orthorhombic O₅Ta₂ in Pmm2, orthorhombic | HSE06@PBE | calculated Eg: 3.97 eV [observed: O5Ta2 (Amm2): band gap 4.0 eV (powder, diffuse reflectance)]
tetragonal HfO₄W in P4/mmm, tetragonal, +3% (110) biaxial strain | PBE | calculated Eg: 0.00 eV